{"compound": "ordered MoS0.5Se1.5", "space_group": "P3m1", "method": "LDA", "hole effective mass mh* harmonically averaged over directions [mₑ]": 0.892}
{"compound": "CdZnSeTe", "space_group": "R3m", "system": "+0.5% uniaxial strain along [1-100]", "method": "Stillinger-Weber (force field)", "lowest optical phonon frequency at Γ (imaginary shown as negative) [1/cm]": 68.85}
{"compound": "ordered Mg0.2Zn0.8O", "space_group": "Imm2", "system": "uniaxial strain ∥ [010]: +2.4%, transverse dimensions constant", "experimental value": "Mg0.2Zn0.8O (alloy, wurtzite, P63mc): optical gap 3.75 eV (film, 300 K, nominal composition, Mg fraction 0.1725 by EDX, Tauc plot of absorption)", "method": "PBEsol", "calculated band gap [eV]": 0.9}
{"compound": "rosiaite (lead metaantimonate)", "method": "rev-vdW-DF2", "calculated smallest direct gap [eV]": 1.972}
{"compound": "wurtzite AlP", "space_group": "P63mc", "system": "+3% uniaxial strain along [11-20]", "method": "PBE", "cell volume per atom [Å³/atom]": 21}
{"compound": "monoclinic zirconium dioxide", "experimental value": "band gap 5.5 eV", "method": "LDA", "calculated band gap [eV]": 3.6}
{"compound": "GaLuO3", "space_group": "P6_3/mmc", "system": "ε_[1-100] = -2.4%, uniaxial", "method": "MACE-MPA-0+D3(BJ) (machine-learned potential)", "strain energy [meV per atom]": 3.494, "tension-positive uniaxial stress [GPa]": -3.844}
{"compound": "ordered Sn0.5Si0.5O2", "space_group": "Cmmm", "method": "PET-OMat-S (machine-learned potential)", "cell volume per atom [Å³/atom]": 10}